Ca$_3$SiO (Imma), point defect $\mathrm{Te_{Si}}$, sublattice concentration 1/6 by r2SCAN → substitution energy -0.45 eV
YAgPd$_6$O$_8$ (Pm-3), point defect $\mathrm{O_{i}}^{0}$, cell size N$_{atoms}$ = 32 by vdW-DF-cx → computed gap between filled and empty levels 0.000 eV
BeCN$_2$ (I-4m2) by PBEsol → volume 9.4 Å³/atom
Sc4TiIn5 (P4/mmm), (110) surface, 4.4 Å film by r2SCAN → magnetic moment 0.12 μB/atom
Pd$_4$Cu$_3$In$_2$ (C2/m) by PET-MAD-S 1.6 (machine-learned potential) → bulk modulus 126 GPa
Ti2IrGe2 (P4/mnc), (100) surface, 12.8 Å film by HSE03 → work function 3.95 eV
Mg2C (Fm-3m), (110) surface, 7.7 Å film by PBEsol → surface energy 1.42 J/m2
HfZrTaS6 (P312), neutral Zr interstitial, 27-atom cell, from the pure elements by SevenNet-0 (machine-learned potential) (remark: doubtful: it includes the strain energy of another functional's geometry) → formation energy -2.24 eV
P$_2$WO$_8$ (C2/m), point defect $\mathrm{As_{P}}$ (site 1 of 2), 12.5% As doping by r2SCAN+rVV10 → lattice constant a 15.36 Å, lattice constant b 5.162 Å, lattice constant c 6.950 Å, mean distance from the doped site to its 4 nearest neighbours 1.687 Å, change in volume per atom 0.820 %
Ca$_5$Ag$_2$Al (Fmmm), point defect $\mathrm{Ag_{Al}}^{0}$, 32 atoms per supercell, pure elements as reference by PET-MAD-S 1.6 (machine-learned potential) → formation energy 0.05 eV
Y$_5$ScPt$_6$ (C2/m), point defect $\mathrm{Vac_{Pt}}^{0}$ (next to 6 Pt, 1 Sc and 7 Y), 24 atoms per supercell, pure elements as reference by r2SCAN+SOC (remark: doubtful: it includes the strain energy of another functional's geometry) → formation energy 2.00 eV
FrK$_2$As (Fm-3m), (110) facet, thickness t = 11.7 Å by r2SCAN → computed band gap 0.29 eV
Al3GaSbAs3 (R3m) by PBEsol → electron effective mass 0.09 m_e
HfTi2TaN4 (P3m1) by PET-MAD-S 1.6 (machine-learned potential) → elastic constant C44 162.8 GPa, Poisson's ratio (Hill average) 0.190
ordered Cd$_{0.25}$Zn$_{0.75}$Se (Amm2), point defect $\mathrm{Sb_{Se}}$ (next to 2 Cd and 2 Zn), sublattice concentration 1/16 by LDA (remark: doubtful: the moment doesn't fit the electron count, so bands are partly filled on this k-mesh) → net spin moment of the cell 0.657 μB, largest spin moment on one atom 0.326 μB
pyrite-type PdSe$_2$, (010) facet, thickness t = 12.0 Å by vdW-DF-cx → work function 4.90 eV [experimental value: PdSe2 (puckered pentagonal layered, Pbca): work function 4.88 eV (film, 20 layers, Kelvin probe force microscopy)]